DFT results

We ran SCAN on a SnSi2(100) slab [#119] (4.1-Å-thick slab passivated with hydrogen) and found that its electron affinity is 3.47 eV.

When a R-Nb2O5(100) slab (slab thickness = 12.9 Å) is calculated with RPBE (remark: doubtful: it includes the strain energy of another functional's geometry), the surface energy is 0.39 J/m2.

We ran PBE on ordered Hf0.5Zr0.5C [#166] (remark: doubtful) and found that its density of states within about 0.4 eV of the Fermi level is 0.142 states/eV per atom.

When an ilmenite-type MgSiO3(10-11) slab (slab thickness = 11.7 Å) is calculated with PBE (remark: doubtful: it includes the strain energy of another functional's geometry), the surface energy is 1.58 J/m2.

When neutral H in an interstitial position in ordered Ta0.25Nb0.75N [#187] (simulation box of 24 atoms) is calculated with PBEsol, the density of states within about 0.4 eV of the Fermi level is 0.096 states/eV per atom.

We ran HSE06@PBE on ordered Sn0.2Ge0.4Si0.4 [#8] and found that its calculated widest gap near the Fermi level is 0.757 eV and its calculated gap between filled and empty levels is 0.757 eV.

When a neutral vacant Ge site (site 2 of 3) in ordered Sn1.5Ge1.5N4 [#6] (simulation box of 28 atoms) is calculated with PBEsol, the mean outward shift of the defect site's first shell of neighbours is 0.293 Å and the largest shift of a host atom is 1.236 Å.

We ran rVV10 on a sheet of PbZnO2 [P4mm] (1 layer) (remark: doubtful) and found that its electron affinity is 2.95 eV.

When a rocksalt PbSe(001) slab [#225] (slab thickness = 12.3 Å) is calculated with PBEsol, the surface energy is 0.24 J/m2.

When ScInSiGeO7 [#1] is calculated with HSE06 (remark: doubtful: it includes the strain energy of another functional's geometry), the energy of mixing from ScInSi2O7 and ScInGe2O7 in the C2 structure is 5.806 meV/atom.

We ran r²SCAN on rock-salt AgCl [Fm-3m] (remark: doubtful: it includes the strain energy of another functional's geometry) and found that its energy of formation is -0.62 eV/atom. Experimentally, it has a formation enthalpy of -127 kJ/mol (298.15 K).

We ran SevenNet-0 (machine-learned potential) on CaMgRh4O8 [F-43m] and found that its shear modulus (Hill average) is 16.55 GPa, its Young's modulus (Hill average) is 47.94 GPa, its highest zone-centre vibration of the computed cell is 584.1 cm⁻¹ and its energy of mixing from MgRh2O4 and CaRh2O4 in the Fd-3m structure is 15.47 meV/atom.

We ran PBE on a fluorite CdF2(110) slab [#225] (slab thickness = 9.4 Å) and found that its calculated band gap is 2.66 eV. Experimentally, bulk CdF2 (cubic fluorite, Fm-3m) has a band gap of 8.0 eV.

We ran revPBE+D3(BJ) on Sn substituting for Sb in Sb2Te3 [R-3m] (under -1% of biaxial strain in the (0001) plane, 1 in 14) (remark: doubtful: it includes the strain energy of another functional's geometry) and found that its substitution energy is -0.41 eV.

We ran PBEsol on neutral F in an interstitial position in HfSiC2 [#160] (28-atom cell, μ_i = μ_i(pure element)) (remark: doubtful) and found that its defect formation energy is -1.30 eV.

We ran PBEsol on Ge replacing N in a sheet of BN (1 out of 16) and found that its net spin moment of the cell is 1 μB and its largest spin moment on one atom is 0.340 μB.

We ran WC on ordered Na2Se0.25S0.75 [#221] and found that its calculated band gap is 2.31 eV.

When a sheet of SnZrF6 [P2/c] (2 layers) is calculated with LDA, the electron affinity is 2.56 eV.

When the (110) surface of SnSb [P4/mmm] (8.7 Å film) is calculated with PBEsol, the work function is 3.93 eV.

We ran PET-OMat-S (machine-learned potential) on a rocksalt BaS(110) slab [#225] (slab thickness = 15.7 Å) and found that its surface energy is 0.65 J/m2.

We ran PBE+rVV10L on a neutral Al vacancy (site 1 of 3) in InAl3O6 [R3] (40-atom cell, from the pure elements) (remark: doubtful: it includes the strain energy of another functional's geometry) and found that its defect formation energy is 11.57 eV.

We ran PBE+rVV10L on Ta2Ti2P3N [I4/mmm] (remark: doubtful: it includes the strain energy of another functional's geometry) and found that its energy of formation is -0.76 eV/atom.

When ordered GaSb0.25As0.75 [#215] is calculated with LDA (remark: doubtful), the density is 5.527 g/cm³.

We ran PBE on Ti replacing Ta in K2TaNbO6 [#123] (1 out of 4) and found that its calculated widest gap near the Fermi level is 1.499 eV and its calculated gap between filled and empty levels is 0.000 eV. Experiment gives undoped KTa0.5Nb0.5O3 (alloy) a band gap of 3.6 eV.

When ZrNb3 [#65] is calculated with rev-vdW-DF2, the density of states within about 0.2 eV of the Fermi level is 1.601 states/eV per atom and the mean Fermi velocity is 3.573 10⁵ m/s.

We ran PBE on a HfO2(100) slab [#137] (slab thickness = 3.6 Å) and found that its calculated smallest direct gap is 3.952 eV. Experiment gives bulk HfO2 (phase not stated) a smallest direct gap of 5.9 eV.

We ran PET-OMAD-S (machine-learned potential) on a neutral Si-on-Hf antisite in FeB-type HfSi (32-atom supercell, Si-rich conditions) and found that its defect formation energy is 1.77 eV.

When a neutral Zn-on-Mg antisite (site 2 of 2) in ordered Mg0.75Zn0.25O [#65] (32-atom cell, μ_i = μ_i(pure element)) is calculated with MACE-MPA-0 (machine-learned potential), the defect formation energy is 2.83 eV.

When a Mn2IrAu(110) slab [#123] (slab thickness = 5.9 Å) is calculated with PBEsol (remark: not the ground state), the work function is 4.81 eV.

We ran PBEsol on a CuBi(10-10) slab [#194] (slab thickness = 3.8 Å) and found that its density of states within about 0.2 eV of the Fermi level is 0.209 states/eV per atom.

We ran LDA on a sheet of α-GeSe [Pnma] (2 layers) and found that its electron affinity is 4.00 eV. In the lab, GeSe (Pnma) shows an electron affinity of 4.27 eV (ionisation energy less the band gap).

When Sb replacing Bi (site 1 of 2) in Bi3Se4 [#166] (1 out of 12) is calculated with PBE+D3 (remark: doubtful), the density of states within about 0.4 eV of the Fermi level is 0.336 states/eV per atom.